DFT results

1. Y₂ScGa₉ (P4/mmm), Ti_Y center, substitution level 1/4: r2SCAN (remark: doubtful) ΔE_sub 1.06 eV
2. NaBaSrO6At (F-43m): r2SCAN (remark: doubtful: the cell and its end members may not have kept one structure) mixing enthalpy with respect to Fm-3m NaBa₂O₆At and Fm-3m NaSr₂O₆At 5.185 meV atom⁻¹
3. inverse Heusler Mn2CoGe (F-43m), Mg substituting for Mn (next to 4 Ge and 4 Mn), 25% Mg: PBEsol (remark: doubtful) ⟨d⟩ from the doped site to its 8 NNs 2.575 Å, relative variation of the volume per atom 8.481 %
4. Sc2InAlN4 (P4/mmm): MACE-MPA-0+D3(BJ) (machine-learned potential) E_f -1.27 eV atom⁻¹
5. Ti₂WGe₂ (P4/mbm), Nᵢ⁰ center, supercell size: 30 atoms: LDA DOS near EF (about ±0.4 eV) 0.558 states/eV per atom
6. Mn₂Co₂₁B₆ (Fm-3m), Al_B center, substitution level 1/6: HISS DOS near EF (about ±0.4 eV) 0.209 states/eV per atom, spin polarization near the Fermi level -5.64 %, net μ_spin per cell 43.4 Bohr magnetons, largest atomic spin magnetic moment 4.048 Bohr magnetons
7. GaSBr (Pmn2₁), sheet, 2-layer: rVV10 electron affinity 4.78 eV
8. Ru4RhNi (P3m1), (11-20) surface, 8.0 Å film: PBEsol surface energy σ 3.42 J/m²
9. K₂Ag₂TiSe₄ (C222), Sr_K center, substitution level 1/8: HSE06 calculated widest band gap in the vicinity of the Fermi level 1.286 eV, calculated highest occupied to lowest unoccupied eigenvalue gap 0.493 eV, net μ_spin per cell 1 Bohr magnetons, largest atomic spin magnetic moment 0.427 Bohr magnetons
10. La₃NiAl₅ (P31m): HLE17 DOS near EF (about ±0.4 eV) 1.041 states/eV per atom
11. Sr₂MgRh₄Ge₃ (C222): HSE06 DOS near EF (about ±0.4 eV) 0.328 states/eV per atom
12. Cu3AsS4 (Pmn21), B substituting for As, 1 in 4: r2SCAN+D3(BJ) calculated widest band gap in the vicinity of the Fermi level 1.087 eV, calculated highest occupied to lowest unoccupied eigenvalue gap 0.000 eV; vs measured: undoped Cu3AsS4 (Pmn21): band gap = 1.28 eV (powder, diffuse reflectance absorption edge)
13. Co₂PtNi₂Al₅ (P4mm), V_Al⁰ center (next to 4 Co and 4 Ni), supercell size: 40 atoms: mBEEF DOS near EF (about ±0.4 eV) 0.404 states/eV per atom
14. Mo₂Se₃Te, Se_Te⁰ center in a sheet, supercell size: 36 atoms: r2SCAN (remark: doubtful) electron affinity 4.24 eV
15. Hf₆Fe₅Co (Immm): PBEsol DOS near EF (about ±0.4 eV) 0.612 states/eV per atom, spin polarization near the Fermi level 22.41 %, largest atomic spin magnetic moment 0.678 Bohr magnetons
16. Zn₅Pb₃Si₄ (P-43m): PBEsol DOS near EF (about ±0.4 eV) 0.358 states/eV per atom, largest normal-mode wavenumber at the simulation cell's Brillouin-zone center 232.5 cm^-1